Computed values

Formula; Symmetry; System; measured; Functional; Remark; Result
Bi2OSe2; C2/m; -; -; hybrid DFT (HSE06); -; computed direct band gap 1.54 eV
tetragonal Mg₂HgZnSe₄; I4̄2m, no. 121; (102) facet; -; DFT (r2SCAN); -; E_vac − E_VBM 6.2 eV
monoclinic IrS₄; P2₁/m, no. 11; neutral sulfur vacancy (V_S), sulfur chemical potential at its upper limit; -; r²SCAN+rVV10; -; energy of formation -0.5 eV
Ti7GeNb8Sb8O48; P1; -; -; r²SCANh; -; volume per atom 12 Å³ per atom
SrCu2O2; I41/amd; (100) surface; -; r²SCAN+rVV10; -; E_vac − E_VBM 3.8 eV
monoclinic CsSbCl₄; P2/c, no. 13; -; -; DD-r²SCANH with spin-orbit coupling; -; energy by which the lowest direct gap exceeds the band gap with the DD-r2SCANH functional 0.09 eV
hexagonal ZnTe; P6₄22, no. 181; -; -; DD-RSH-CAM with spin-orbit coupling; -; computed bandgap difference (lowest direct − fundamental, DD-RSH-CAM) 0.02 eV
MgZr4N5; I4/m; (310) surface; -; DFT (r2SCAN); on (310), next to N and Zr; "r2SCAN activation energy for H₂ dissociation from the gas phase 0.3 eV; dissociation barrier of adsorbed H₂ (r2SCAN) 0.44 eV; H₂ dissociation TS energy (r2SCAN) 0.30 eV; dissociative chemisorption energy of H₂ with fragments on neighbouring sites at the r²SCAN level -0.16 eV"
cubic LuRu; Pm3̄m, no. 221; -; -; DFT (r2SCAN); -; "theoretical density 12.61 g/cm^3; decomposition energy ΔEd (compound minus competing phases) -3 meV/atom; cohesive energy (E_coh) 5.76 eV atom⁻¹; density of states at the Fermi level 0.79 per eV per atom"
rhombohedral Ti₈O₁₃; R3̄, no. 148; -; -; hybrid DFT (HSE06); -; volume per atom 12 Å³ per atom
monoclinic CaHoV₂O₆; Pc, no. 7; -; -; r²SCAN+U; -; volume per atom 11 Å³ per atom
orthorhombic TcFe₈; Fmmm, no. 69; (111) facet; -; DFT (r2SCAN); -; work function Φ 4.1 eV
monoclinic Rb₂AgAu₃I₈; C2/c, no. 15; -; -; r²SCAN+rVV10; -; "shear elastic modulus 7 GPa; E 19 GPa"
orthorhombic Sr₂Si; -; -; volume 33.35 Å³/atom (diffraction); r²SCAN+rVV10; -; volume per atom 33 Å³ per atom
YZr4N6; Cmcm; -; -; DFT (r2SCAN); -; computed bandgap energy 0.0 eV
SrCu5Al7; Imm2; -; -; r²SCAN, from the Fermi surface; -; directionally averaged Drude plasma energy 5.05 eV
diamond-cubic Ge; Fd-3m; -; -; a search for surface states (r²SCAN); may differ on a face or cut of like energy; "computed extent of unoccupied surface states into the band gap 0.27 eV; computed intrusion of filled surface bands into the bulk gap 0.00 eV; computed total in-gap energy width of surface states 0.27 eV"
Sr2GaTaO6; I4/m; -; -; HSE06 with spin-orbit coupling where it matters, over all directions; -; conduction-band effective mass 1.58 m_e
BaAu2Bi2; P21/m; -; -; r²SCAN+rVV10; -; "theoretical density 11.09 g/cm^3; decomposition energy ΔEd (compound minus competing phases) -16 meV/atom; cohesive energy (E_coh) 3.53 eV atom⁻¹; density of states at the Fermi level 0.35 per eV per atom"
tetragonal U₂O₂Te; I4/mmm, no. 139; -; -; DFT (r2SCAN); -; E_f -2.7 eV atom⁻¹
wolframite-type ScTaO₄; -; -; -; DFT (r2SCAN); -; "electron polaron level depth (E_CBM − ε_pol) 1.19 eV; electron self-trapping energy 0.41 eV"
trigonal YTh₂; P3̄m1, no. 164; -; -; r²SCAN+D4; -; net spin moment 0.0 μB per atom
orthorhombic MnPdGe; Pnma, no. 62; -; -; DFT (r2SCAN); -; computed bandgap energy 0.0 eV
triclinic VBr₃; P1̄, no. 2; -; -; r²SCAN+U+rVV10; -; volume per atom 28 Å³ per atom